DFT results

Within DFT (PBEsol), Pt2BeAg in Fm-3m (remark: without LO-TO splitting) is found to have a highest optical phonon frequency at Γ of 232 cm^-1.
Within rigid-ion Morse (force field), BaAl₂ZrO₆ in R32 (remark: without LO-TO splitting) is found to have a highest optical phonon frequency at Γ of 866 cm^-1.
Hf₃Nb₂C₅ in I4/mmm was studied in PET-MAD-S 1.6 (machine-learned potential) (remark: without LO-TO splitting), where its highest optical phonon frequency at Γ equals 631 cm^-1.
RuCo₇ in P4/mmm was studied in SevenNet-l3i5 (machine-learned potential) (remark: without LO-TO splitting), where its highest optical phonon frequency at Γ equals 270 cm^-1.
YSc₃In₃N₇ in I4mm was studied in DFT (PBE) (remark: without LO-TO splitting), where its highest optical phonon frequency at Γ equals 634 cm^-1.
NbN in Fm-3m was studied in DFT (PBEsol) (remark: without LO-TO splitting), where its highest optical phonon frequency at Γ equals 405 cm^-1.
Co₂RuSi₆ in P3̄m1 was studied in PET-OMat-S (machine-learned potential) (remark: without LO-TO splitting), where its highest optical phonon frequency at Γ equals 355 cm^-1.
Within PET-OMAD-S+D3(BJ) (machine-learned potential), ordered AlSe₀.₅S₀.₅ in P6̄m2 (remark: without LO-TO splitting) is found to have a highest optical phonon frequency at Γ of 469 cm^-1.
HfSiO₄ in I4̄m2 (lattice fixed to that of HfTiO₄) was studied in SevenNet-l3i5 (machine-learned potential) (remark: without LO-TO splitting), where its highest optical phonon frequency at Γ equals 651 cm^-1. In the lab, unstrained HfSiO4 (I41/amd) shows a highest zone-centre phonon of 1018 cm⁻¹ (Raman spectroscopy).
InCu₃O₂ in R3̄m (under biaxial strain of +3.6% in the (0001) plane) was studied in DFT (PBEsol) (remark: without LO-TO splitting), where its highest optical phonon frequency at Γ equals 636 cm^-1.
Within rigid-ion Morse (force field), tetragonal BaTiO3 in P4mm (+2% biaxial strain in the (110) plane) (remark: doubtful; without LO-TO splitting) is found to have a highest optical phonon frequency at Γ of 640 cm^-1. Experiment gives unstrained BaTiO3 (tetragonal perovskite, P4mm) a highest zone-centre phonon of 520 cm⁻¹ (powder, 300 K, Raman spectroscopy).
ordered Hf₀.₇₅Zr₀.₂₅Se₂ in P4̄2m was studied in SevenNet-0+D3(BJ) (machine-learned potential) (remark: without LO-TO splitting), where its highest optical phonon frequency at Γ equals 205 cm^-1.